DFT results

PBEsol gives AlYN2 [I4_1/amd] a calculated Eg of 1.05 eV.
B3LYP predicts that CdHgSeTe [P3m1] has a calculated Eg of 0.00 eV.
HSE06@PBE gives CdZnSi2O6 [R3] a calculated Eg of 4.81 eV.
GW (G₀W₀@LDA) gives aluminium nitride (AlN) (-1% axial strain in the [0001] direction) a calculated Eg of 5.69 eV. Experimentally, unstrained AlN (2H, P63mc) has a band gap of 6.2 eV (300 K).
LDA gives NbZrBa2O6 [P4/mmm] a calculated Eg of 0.00 eV.
PBE+D3(BJ) gives ordered ZrS1.75Se0.25 [P3m1] a calculated Eg of 0.33 eV.
rev-vdW-DF2 predicts that GaAuNI [R3m] has a calculated Eg of 0.00 eV.
PBEsol predicts that ordered NbAs0.375P0.625 [Cm] (+3% isotropic strain within the (001) plane) has a calculated Eg of 0.00 eV.
PBE0 gives Sn2GeSi [R3m] (+3.6% biaxial strain in the (0001) plane, other dimensions held) a calculated Eg of 0.74 eV.
LDA predicts that ordered Zr0.25Ti0.75S2 [C222] (-1.5% isotropic strain within the (001) plane) has a calculated Eg of 0.00 eV.
rSCAN predicts that ordered Hg0.5Zn0.5O [P3m1] (at 10 GPa) has a calculated Eg of 0.00 eV.
LDA gives rhombohedral lithium metaniobate [R3c] a calculated Eg of 3.48 eV. Experimentally, it has a band gap of 4.2 eV (trigonal, single crystal).
mBJ predicts that Sr2GaSbO6 [I4/m] has a calculated Eg of 3.14 eV. Experimentally, it has a band gap of 3.52 eV (powder, 295 K, diffuse reflectance).
PBEsol gives cubic caesium lead bromide (-1.2% axial strain in the [110] direction) a calculated Eg of 1.38 eV.
PBEsol predicts that LiPd3 [Pm-3m] has a calculated Eg of 0.00 eV.
HSE06 gives ordered Rb0.5K0.5H2N [Pm] (-1.5% axial strain in the [100] direction) a calculated Eg of 3.67 eV.
PBEsol predicts that a 2D sheet of SnScSbSe4 has a calculated Eg of 0.82 eV.
PBE+D3(BJ) gives ordered SnS1.5Se0.5 [Pmc2_1] (+2% axial strain in the [010] direction) a calculated Eg of 0.60 eV.
HSE06 gives antifluorite dicalcium stannide a calculated Eg of 1.05 eV. In experiments on Ca2Sn (Pnma), the band gap is 0.9 eV (298 K).
PBEsol predicts that a 2D sheet of plumbous chloride (PbCl2) (uniaxial Δa/a0 = +1%, with a the shortest lattice vector) has a calculated Eg of 2.93 eV.
PBE predicts that Pb3ZrTi2O9 [Cmm2] (+3.6% uniaxial strain along [010]) has a calculated Eg of 2.13 eV.
PBE+D3 predicts that ordered Mg0.5Zn0.5Al2O4 [Cm] (+0.75% isotropic strain within the (001) plane) has a calculated Eg of 3.41 eV.
PBEsol predicts that Pt4GeV [P-6m2] (-1.2% isotropic strain within the (0001) plane) has a calculated Eg of 0.00 eV.
HSE06 predicts that ordered HfS1.5Se0.5 [P3m1] has a calculated Eg of 1.20 eV.
PBE predicts that TiPbSr2O6 [P4mm] has a calculated Eg of 0.55 eV.
PBE gives NaCl-type ytterbium(II) sulfide (remark: doubtful; 4f levels left out) a calculated Eg of 2.21 eV. When it is measured, the optical gap is 0.98 eV (optical spectroscopy).
PBEsol0 gives 1T-stannic selenide a calculated Eg of 1.47 eV. Experiment gives it a band gap of 1.2 eV (300 K, optical absorption).
GW (G₀W₀@PBE) gives SnHfO4 [Cmmm] a calculated Eg of 4.04 eV.
WC predicts that SnTaSr2O6 [P4/mmm] has a calculated Eg of 0.00 eV.
B3PW91 gives BAs [P63/mmc] (+1.5% uniaxial strain along [11-20]) a calculated Eg of 0.00 eV. Measurements on unstrained BAs (zincblende, F-43m) find a band gap of 1.83 eV (single crystal, UV-Vis transmission).
GW (G₀W₀@PBE) gives rock salt rubidium hydride [Fm-3m] a calculated Eg of 5.22 eV. Experimentally, RbH (Fm-3m) has a band gap of 4.91 eV (powder, optical transmission).
LDA predicts that MoVN2 [P4/mmm] has a calculated Eg of 0.00 eV.